Simulation summary

Calculations on ZrNbGaC in P63mc, #186 with MACE-MPA-0 (machine-learned potential) yield an atomic volume of 15.9 Å³/atom.

Calculations on AgCuNi2O4 in P-6m2, #187 with HSE03 yield a magnetic moment of 0.25 Bohr magnetons per atom.

With r2SCAN, we obtain for IrPt2Sn in P4/mmm, #123 an atomic volume of 16.0 Å³/atom.

With HSE06+D3(BJ), we obtain for Nb3SeS8 in C2/m, #12 (remark: doubtful: the cell and its end members may not have kept one structure) a ΔE_mix vs. C2 SeS2 and C2 NbS2 of 128.6 meV atom⁻¹.

With r2SCAN, we obtain for AgIn3As2Te2 in P-4m2, #115 a ρ_calc of 5.707 g/cc, a ⟨dNN⟩ of 2.704 Å, a cell length a of 4.415 Å, a c lattice constant of 12.80 Å and a ⟨d⟩ from the In site to its 4 NNs of 2.713 Å.

Calculations on BaLaTe2 in R-3m, #166 with PBEsol (remark: without LO-TO splitting) yield a maximum zone-center phonon frequency (no LO-TO splitting) of 141 cm^-1.

With LDA, we obtain for InGaS3 in Cmc21, #36 (-3% uniaxial strain along [100]) a strain-induced change in total energy of 6.436 meV atom⁻¹ and a σ_uniaxial (tensile > 0) of -3.262 GPa.

Calculations on Mg2CuPt3Zn6 in Imm2, #44 with SevenNet-l3i5 (machine-learned potential) yield a polycrystalline shear modulus in the Voigt-Reuss-Hill approximation of 29.93 GPa, a VRH Young's modulus of 82.63 GPa, a maximum phonon frequency at Γ (simulation cell) of 278.1 cm^-1, a ΔE_mix vs. P6/mmm MgPt2Zn3 and P6/mmm MgCu2Zn3 of -12.90 meV atom⁻¹, a Poisson's ratio (Hill) of 0.380 and a polycrystalline longitudinal elastic wave velocity vl of 4.107 km s⁻¹.

With PET-OMat-S (machine-learned potential), we obtain for SnZn4Se5 in Imm2 (remark: without LO-TO splitting) a maximum zone-center phonon frequency (no LO-TO splitting) of 211 cm^-1.

Calculations on ordered Ba0.5Sr0.5AuSi2P3 in Pm, #6 with SevenNet-0 (machine-learned potential) yield an atomic volume of 23.8 Å³/atom.

Experiment gives unstrained SiO2 (P42/mnm) an optical gap of 8.75 eV (single crystal, 290 K, optical absorption threshold). With HSE06, we obtain for silica in C2221, #20 (+4.5% uniaxial strain along [001], other dimensions held) (remark: doubtful: the cell's symmetry or starting geometry may have kept it from a lower structure) a computed minimum direct band gap of 7.423 eV.

With PBEsol, we obtain for NbW4MoC6 in P-6m2 an atomic volume of 10.4 Å³/atom.

With HSE06, we obtain for La2PdSi3 in Pmm2, #25 a lowest ω_opt(Γ) (< 0 if imaginary) of 90.51 cm^-1.

Calculations on ordered Hf0.5Ti0.5Zn2 in Pmmm, #47 with r2SCAN yield an atomic volume of 15.8 Å³/atom.

With optB86b-vdW, we obtain for NbNiGe in P-62m, #189 an atomic volume of 14.4 Å³/atom.

With PBEsol, we obtain for MgZn3S4 in P-43m (remark: without LO-TO splitting) a maximum zone-center phonon frequency (no LO-TO splitting) of 362 cm^-1.

With PBEsol, we obtain for NbV2Au3 in P4/mmm, #123 a formation energy per atom of -0.02 eV per atom.

With PBEsol, we obtain for InGaAl2N4 in P-42m (+0.8% biaxial strain in the (110) plane) a lowest ω_opt(Γ) (< 0 if imaginary) of 153.1 cm^-1, an orientation-averaged phonon thermal conductivity at 300 K of 79.42 W m⁻¹ K⁻¹, a lattice contribution to the thermal conductivity normal to the c axis at 300 K of 86.30 W m⁻¹ K⁻¹, a κL along the c axis at 300 K of 65.66 W m⁻¹ K⁻¹ and a κl,avg (300 K, no isotope scattering) of 80.90 W m⁻¹ K⁻¹.

With HSE06, we obtain for HfAg2Au in I4/mmm an atomic volume of 18.1 Å³/atom.

With PBEsol, we obtain for Cs2SrZnBi2 in P-4m2, #115 (remark: without LO-TO splitting) a maximum zone-center phonon frequency (no LO-TO splitting) of 147 cm^-1.

With PBEsol, we obtain for ordered Mg0.5Hg0.5O in Pmmn, #59 a formation energy per atom of -1.43 eV per atom.

With MACE-MPA-0 (machine-learned potential), we obtain for WIrTiAl in F-43m, #216 a lowest ω_opt(Γ) (< 0 if imaginary) of 87.29 cm^-1.

With TASK, we obtain for ordered Cs0.25K0.75HO in P1, #1 (remark: doubtful) a harmonic average of the effective mass of holes over crystal directions of 3.102 m₀.

Calculations on Na2SeO4 in I-42m (on the lattice of Na2TeO4) with r2SCAN0+SOC yield a computed minimum direct band gap of 6.937 eV.

Calculations on RhPdZnAl in P4mm, #99 (+3% uniaxial strain along [110]) with r2SCAN yield an average Poisson strain of -0.801 %.

With r2SCAN, we obtain for Ti4C3 in R3m, #160 a formation energy per atom of -0.91 eV per atom.

In the lab, unstrained BN (hexagonal, P63/mmc) shows a band gap of 6.4 eV (approximate). With HSE12s, we obtain for h-boron nitride (+1.2% shear strain between [11-20] and [0001]) a computed Eg of 5.68 eV.

Measurements on SrCO3 (strontianite, Pnma) find a formation enthalpy of -1218 kJ/mol (298 K). With rMS-RPBEl, we obtain for strontium carbonate in Imm2, #44 a formation energy per atom of -2.14 eV per atom.

With SevenNet-l3i5 (machine-learned potential), we obtain for InFeF6 in P-1, #2 an atomic volume of 15.2 Å³/atom.

Calculations on Mn2SnS4 in Cmmm (+2.25% shear strain between [010] and [100]) with HSE06 yield a computed minimum direct band gap of 2.075 eV, a maximum spin magnetic moment on a single atom of 4.549 μB, a strain-induced change in total energy of 1.190 meV atom⁻¹ and a shear stress component of 0.829 GPa.

With r2SCAN, we obtain for RbHBrI in Pm, #6 (remark: doubtful) a harmonic average of the effective mass of holes over crystal directions of 0.890 m₀.

Calculations on Rh7Al in Fm-3m, #225 with r2SCAN yield a formation energy per atom of -0.28 eV per atom.